r2SCAN predicts that RhNiCuPt2 (P3m1) (under 3 GPa) has a net magnetic moment of 0.6 μB/atom.
PBEsol predicts that ZrNH (P42/mmc) has a volume of 10 Å³/atom.
r2SCAN predicts that Au2Cu2SnBi (Cmcm) has a density of 12.24 g/cm³, a mean distance to the nearest neighbour of 2.692 Å, a lattice constant a of 6.005 Å, a lattice constant b of 12.76 Å and a lattice constant c of 6.010 Å.
r2SCAN predicts that ZrNb6Au (Amm2) has a density of states within about 0.2 eV of the Fermi level of 0.844 states/eV per atom.
OFR2 gives aluminum (Pm-3n) a volume of 16 Å³/atom. Experiment gives Al (Fm-3m) a volume of 16.41 Å³/atom (diffraction).
MACE-MPA-0 (machine-learned potential) predicts that CoPtNi2Si4 (Pm) has a volume of 13 Å³/atom.
MACE-MPA-0 (machine-learned potential) predicts that ZrMn2Cd3 (P4/mmm) (remark: doubtful: it relaxed to a cell whose proportions differ from the given one's by over 8%) has an elastic Debye temperature of 243.8 K.
r2SCAN predicts that CoNi5Si3 (Amm2) has a formation energy of -0.5 eV/atom.
PBEsol predicts that Fe7Ni3 (C2/m) has a volume of 11 Å³/atom.
rev-vdW-DF2 predicts that Al5PAs3Sb (Imm2) (remark: doubtful) has a mean electron effective mass of 0.37 m_e.
LDA predicts that GaBiSe2 (R-3m) has a bulk modulus of 49 GPa.
HSE06 gives Ba2Sr2Se3Te (I4/mmm) (under 6 GPa) (remark: doubtful) a hole mass (harmonic mean over directions) of 0.379 m_e.
PBEsol predicts that Ta2NbGa2 (P4/mbm) has an elastic constant C33 of 293.7 GPa, an elastic constant C44 of 145.1 GPa, a Poisson's ratio (Hill average) of 0.254, a longitudinal speed of sound in a polycrystal of 5.349 km/s, a transverse speed of sound in a polycrystal of 3.072 km/s and an elastic Debye temperature of 400.9 K.
rev-vdW-DF2 gives LaMoN3 (P21/m) a calculated band gap of 1.4 eV.
rSCAN gives CoCu (C2) a net magnetic moment of 0.9 μB/atom.
HSE06 gives GeSiCSn (I212121) (under uniaxial strain of +2% in the [010] direction) a volume of 18 Å³/atom.